{"compound": "InAlAs2", "space_group": "R3m", "method": "r2SCAN+rVV10", "net moment [μB/atom]": 0.00}
{"compound": "Mg2Sn3Se7S", "space_group": "P213", "method": "HSE06", "calculated band gap [eV]": 1.38}
{"compound": "GdNiO3", "space_group": "Pnma", "method": "r2SCAN", "density [g/cm³]": 8.16, "energy above competing phases [meV/atom]": -68, "cohesive energy [eV/atom]": 5.90}
{"compound": "Ba2PbTiO6", "space_group": "Pc", "method": "G0W0 with spin-orbit coupling", "calculated band gap [eV]": 2.36}
{"compound": "K2C2O4", "space_group": "Pbam", "method": "r2SCAN+rVV10", "hole self-trapping energy [eV]": 1.20, "depth of the self-trapped hole's level [eV]": 3.15}
{"compound": "Al47PbSi16", "space_group": "I4/mmm", "method": "PBEsol", "volume [Å³/atom]": 15.9}
{"compound": "Sc2HgB3", "space_group": "P-3m1", "system": "(11-20) surface plane", "method": "r2SCAN", "adsorption energy of O by r2SCAN [eV]": -2.93}
{"compound": "3R-zinc indium sulfide", "method": "r2SCAN+rVV10", "density [g/cm³]": 4.42, "energy above competing phases [meV/atom]": 79, "cohesive energy [eV/atom]": 3.51, "experiment": "density 4.38 g/cm³ ((III)a layered polytype)"}
{"compound": "Ba8CoFe3S16", "space_group": "Pm", "method": "r2SCAN+rVV10", "energy of formation [eV/atom]": -1.60}
{"compound": "Hf2Sb", "space_group": "I4/mmm", "system": "neutral point defect V_Hf, Hf-rich growth conditions", "method": "r2SCAN", "defect formation energy [eV]": 1.01}
{"compound": "Nb5WOs2", "space_group": "P-4m2", "system": "(210) surface plane", "method": "r2SCAN", "surface energy [J/m2]": 2.94}
{"compound": "Nb13N16", "space_group": "Pm-3n", "method": "r2SCAN", "energy of formation [eV/atom]": -1.21}
{"compound": "MoN2 (molybdenum dinitride)", "space_group": "P-6m2", "method": "r2SCAN", "bulk modulus [GPa]": 349, "experiment": "MoN2 (3-layer polytype, R3m): bulk modulus 77 GPa (powder, 300 K, synchrotron XRD in diamond-anvil cell)"}
{"compound": "Cs3GeTe3", "space_group": "C2/c", "system": "point defect H_i", "method": "the study of a defect (r2SCAN+rVV10, against HSE06's band edges)", "defect's formation energy in mid-gap, under the growth that favours it [eV]": 1.39, "formation energy of interstitial H⁺ at the valence-band top [eV]": 0.44}
{"compound": "InSiAsO6", "space_group": "P-31c", "method": "HSE06", "calculated band gap [eV]": 4.66}
{"compound": "PbIn2O4", "space_group": "Fd-3m", "method": "r2SCAN", "energy of formation [eV/atom]": -1.62}
{"compound": "Sr3As8Te3", "space_group": "Pmn21", "method": "r2SCAN+rVV10", "volume [Å³/atom]": 29.2}
{"compound": "YSiTe3", "space_group": "P-1", "method": "HSE06", "calculated least direct gap [eV]": 2.37, "calculated band gap with spin-orbit coupling [eV]": 1.69}
{"compound": "Ti13O15", "space_group": "Pm-3n", "method": "r2SCAN", "density [g/cm³]": 5.06, "energy above competing phases [meV/atom]": 88, "cohesive energy [eV/atom]": 6.54, "states at Fermi level [per eV per atom]": 0.44}
{"compound": "CaAu(BF4)F6", "space_group": "R-3", "method": "HSE06", "calculated least direct gap [eV]": 4.25}
{"compound": "YV3O9", "space_group": "C2/c", "method": "HSE06", "calculated band gap [eV]": 4.28}
{"compound": "BeRh2O4", "space_group": "Pnma", "system": "(121) surface plane", "method": "r2SCAN", "surface energy [J/m2]": 2.07}
{"compound": "Zn2VO4", "space_group": "Imma", "method": "r2SCAN", "calculated band gap [eV]": 0.76}
{"compound": "anti-Ruddlesden-Popper Ba4Sb2O", "space_group": "I4/mmm", "method": "an optimally tuned hybrid with spin-orbit coupling", "calculated band gap [eV]": 1.22}